DFT results

With PBEsol, we obtain for IrCu (space group P4/mmm, tetragonal) a formation energy from the elements of 0.3 eV atom⁻¹.
With PET-OMAD-S (machine-learned potential), we obtain for C15 ZrV2 a formation energy from the elements of 0.0 eV atom⁻¹.
Calculations on CsCl-type TiRu with r²SCAN yield a formation energy from the elements of -0.8 eV atom⁻¹. When it is measured, the formation enthalpy is -154 kJ/mol, or -0.7981 eV/atom (calorimetry).
With PBEsol, we obtain for Hg2ZnTe3 (space group I-4m2, tetragonal) a formation energy from the elements of -0.2 eV atom⁻¹.
With PBE, we obtain for ordered AlSb0.5P0.5 (space group P3m1, trigonal) a formation energy from the elements of -0.3 eV atom⁻¹.
Calculations on antiperovskite Sc3AlC (space group Pm-3m, cubic) with PBEsol yield a formation energy from the elements of -0.6 eV atom⁻¹.
With PBEsol, we obtain for K4I3F (space group Pm-3m, cubic) a formation energy from the elements of -1.7 eV atom⁻¹.
Calculations on rock-salt ZnTe (space group Fm-3m) with PET-OMat-S (machine-learned potential) yield a formation energy from the elements of -0.2 eV atom⁻¹. As measured, ZnTe (cubic, F-43m) has a formation enthalpy of -120 kJ/mol.
Calculations on TiRuGe (space group P4/nmm) with PBEsol yield a formation energy from the elements of -0.6 eV atom⁻¹.
With LDA, we obtain for Ba2CuO2Br (space group R-3m, rhombohedral) (remark: doubtful: it includes the strain energy of another functional's geometry) a formation energy from the elements of -2.3 eV atom⁻¹.
Calculations on cubic trivanadium silicide with SCAN (remark: doubtful: it includes the strain energy of another functional's geometry) yield a formation energy from the elements of -0.5 eV atom⁻¹. Experiment gives V3Si (Pm-3n) a formation enthalpy of -185.6 kJ/mol (powder, calorimetry).
With PET-OMAD-S (machine-learned potential), we obtain for CSi5 (space group I-4m2, tetragonal) a formation energy from the elements of 0.2 eV atom⁻¹.
With SevenNet-0 (machine-learned potential), we obtain for ScYN2 (space group P4/nmm, tetragonal) a formation energy from the elements of -1.8 eV atom⁻¹.
Calculations on TiNbMoAl5 (space group P4/mmm, tetragonal) with PET-MAD-S 1.6 (machine-learned potential) yield a formation energy from the elements of -0.3 eV atom⁻¹.
With PBEsol, we obtain for VMoC (space group R3m, rhombohedral) a formation energy from the elements of -0.3 eV atom⁻¹.
Calculations on CdZn2S2Se (space group I-4m2, tetragonal) with PET-OMat-S (machine-learned potential) yield a formation energy from the elements of -0.7 eV atom⁻¹.
Calculations on HfMoC (space group P3m1, trigonal) with WC (remark: doubtful: it includes the strain energy of another functional's geometry) yield a formation energy from the elements of -0.5 eV atom⁻¹.
Calculations on AlB2N2P (space group I-4m2, tetragonal) with PBEsol yield a formation energy from the elements of -0.7 eV atom⁻¹.
With r²SCAN, we obtain for V2TaNbC4 (space group P4/mmm, tetragonal) a formation energy from the elements of -0.6 eV atom⁻¹.
With r²SCAN, we obtain for TaPt2Al (space group P4/mmm, tetragonal) a formation energy from the elements of -0.8 eV atom⁻¹.
Calculations on CaNiF3 (space group Pm-3m, cubic) with AM05 (remark: doubtful: it includes the strain energy of another functional's geometry) yield a formation energy from the elements of -2.1 eV atom⁻¹.
With r²SCAN, we obtain for WVC2 (space group P-3m1, trigonal) a formation energy from the elements of -0.1 eV atom⁻¹.
With r²SCAN, we obtain for Ag2InGe (space group P4/mmm) a formation energy from the elements of 0.2 eV atom⁻¹.
Calculations on ScCuAs2 (space group P4/nmm) with LDA yield a formation energy from the elements of -0.8 eV atom⁻¹.